First-principles data

InGa3As4 (space group P3m1) was studied in DFT-PBE, where its cell volume per atom equals 25.2 Å^3/atom. Ga4PAs2Sb (space group Pm) (-3.6% biaxial strain in the (001) plane) was studied in PET-MAD-S 1.6 (machine-learned potential), where its cell volume per atom equals 22.3 Å^3/atom. Zn3PAs (space group Cmme) was studied in PET-OMAD-S (machine-learned potential), where its cell volume per atom equals 18.8 Å^3/atom. Within non-SCC DFTB (tight binding), zincblende SiC is found to have a cell volume per atom of 10.5 Å^3/atom. In the lab, it shows a volume of 10.35 Å³/atom (diffraction). HfSnO4 (space group Cmmm) was studied in DFT-PBEsol, where its cell volume per atom equals 12.3 Å^3/atom. WCo7 (space group Pmm2) was studied in DFT-PBE, where its cell volume per atom equals 11.4 Å^3/atom. Within RPBE, cubic BaZrO3 is found to have a cell volume per atom of 15.5 Å^3/atom. Experimentally, it has a volume of 14.73 Å³/atom (diffraction). Within PET-OMat-S (machine-learned potential), BaGa2B2 (space group I4/mmm) is found to have a cell volume per atom of 17.6 Å^3/atom. Within DFT-PBE, orthorhombic Ba2LaCu3O7 (uniaxially strained by -3% along [001]) is found to have a cell volume per atom of 14.1 Å^3/atom. WMo2S4Se2 (space group Cm) (uniaxially strained by +0.75% along [010]) was studied in PET-OMat-S+D3(BJ) (machine-learned potential), where its cell volume per atom equals 18.3 Å^3/atom. Within DFT-PBEsol, alpha-CsSnI3 (space group Pm-3m) (uniaxially strained by -1.6% along [001]) is found to have a cell volume per atom of 46.0 Å^3/atom. Experiment gives unstrained CsSnI3 (Pnma) a volume of 43.59 Å³/atom (300 K, diffraction). Within DFT-PBEsol, rocksalt GeC ((001) in-plane biaxial strain of +1.5%) is found to have a cell volume per atom of 10.4 Å^3/atom. Within DFT-PBEsol, Ga7AlSb8 (space group Pmm2) (-1.6% biaxial strain in the (001) plane) is found to have a cell volume per atom of 28.1 Å^3/atom. BiNbTe4 (space group Imma) was studied in DFT-r2SCAN, where its cell volume per atom equals 34.7 Å^3/atom. CeAlGe (space group I4_1md) (uniaxially strained by -3% along [100]) was studied in DFT-PBEsol, where its cell volume per atom equals 21.3 Å^3/atom. Within DFT-PBEsol, L12 Fe3Ge is found to have a cell volume per atom of 11.6 Å^3/atom. Experimentally, Fe3Ge (P63/mmc) has a volume of 12.21 Å³/atom (diffraction). Within DFT-PBEsol, cotunnite-type PbBr2 (space group Pnma) is found to have a cell volume per atom of 29.8 Å^3/atom. In experiments on it, the volume is 30.32 Å³/atom (diffraction). Within WC, rutile GeO2 (under an applied pressure of 4 GPa) is found to have a cell volume per atom of 9.5 Å^3/atom. When GeO2 (P42/mnm) at ambient pressure is measured, the volume is 9.20 Å³/atom (diffraction). Within MACE-MPA-0 (machine-learned potential), CSi3 (space group R3m) is found to have a cell volume per atom of 14.5 Å^3/atom. Within Stillinger-Weber (force field), wurtzite HgSe is found to have a cell volume per atom of 28.1 Å^3/atom. Measurements on HgSe (F-43m) find a volume of 27.98 Å³/atom (diffraction). Within PET-OMAD-S (machine-learned potential), YGa2N3 (space group Cm) (under an applied pressure of 5 GPa) is found to have a cell volume per atom of 12.9 Å^3/atom. Within MACE-MPA-0 (machine-learned potential), LaBiAl2O6 (space group Imm2) is found to have a cell volume per atom of 11.3 Å^3/atom. HfPd5 (space group F-43m) (under an applied pressure of 10 GPa) was studied in DFT-PBE, where its cell volume per atom equals 15.6 Å^3/atom. Within SevenNet-l3i5 (machine-learned potential), Cs2NaAlCl6 (space group Fm-3m) ((001) in-plane biaxial strain of -2%) is found to have a cell volume per atom of 28.0 Å^3/atom.